First-principles data

LC-ωPBE gives delafossite silver aluminium oxide (R-3m) (external pressure of 12 GPa) a calculated band gap E<sub>g</sub> of 8.55 eV. In experiments on AgAlO2 (3-layer polytype, R-3m) at ambient pressure, the band gap is 3.2 eV (powder, diffuse reflectance).